MgCu2CoO4 (Pm) by SevenNet-l3i5 (machine-learned potential) -> volume 12 A^3/atom
bcc Ta by DFT-r2SCAN -> volume 18 A^3/atom; vs experiment: volume 18.06 Å³/atom (diffraction)
WMo7N8 (Cm), +3% biaxial strain in the (010) plane, other dimensions held by DFT-r2SCAN -> D(E) averaged from about 0.4 eV below to about 0.4 eV above E_F 0.380 states/eV per atom, ΔE vs. the undeformed cell 45.94 meV per atom, avg. in-plane stress (+ = tension) 22.58 GPa
rhombohedral PtSr4O6 (R-3c), +1% uniaxial deformation along [1-100] by DFT-PBEsol -> mean transverse strain ε_trans -0.279 %
tetragonal NbTaK2O6 (P4mm) by GW (G0W0@PBE) -> calculated energy gap 2.7 eV; vs experiment: KTa0.5Nb0.5O3 (alloy): band gap 3.6 eV
tetragonal Sn4RuMn (I422) by DFT-PBEsol -> volume 19 A^3/atom
orthorhombic Ti3NbSi2Pb2 (Pmmm), at p = 16 GPa by DFT-r2SCAN -> volume 16 A^3/atom
RbAu4Ga6 (P-6m2) by DFT-r2SCAN -> volume 20 A^3/atom
NbW6 (Fmmm), -3% uniaxial strain along [100] by GFN1-xTB (tight binding) -> volume 17 A^3/atom
rhombohedral ZrSi6C4Ge3 (R3m) by DFT-PBE -> volume 15 A^3/atom
Ga2PAs (P3m1) by GFN1-xTB (tight binding) -> single-crystal elastic constant C44 28.91 GPa, VRH Poisson's ratio 0.280, Vickers hardness H_V from an empirical formula 4.894 GPa, polycrystalline longitudinal sound velocity 4.915 km/s, transverse wave speed c_T in a polycrystalline solid 2.719 km/s, Debye temperature Θ_D from the average sound velocity 316.1 K
cubic CrAgRb2F6 (Fm-3m), -1% uniaxial deformation along [110] by DFT-PBE -> D_calc 4.404 g/cc, avg. NN distance r_NN 2.217 Å, minimum distance from F to its nearest neighbors 1.941 Å, first-shell F bond distance (max.) 1.942 Å, mean transverse strain ε_trans 0.361 %
trigonal GeSi4C (P3m1), biaxial ε_∥ = +1%, (0001) plane by DFT (LDA) -> D(E) averaged from about 0.2 eV below to about 0.2 eV above E_F 0.121 states/eV per atom
MgO (Fm-3m), +3% uniaxial strain along [111] by GW (G0W0@PBE) -> calculated min. direct gap 6.473 eV; vs experiment: unstrained MgO (Fm-3m): band gap 7.8 eV (direct)
fcc Ni by DFT-PBE -> volume 11 A^3/atom; vs experiment: volume 10.94 Å³/atom (diffraction)
hexagonal AlHf2Be2Sb (P-6m2) by PET-OMAD-S (machine-learned potential) -> minimum optical phonon frequency ω_min at the Γ point (imaginary modes negative) 122.9 cm⁻¹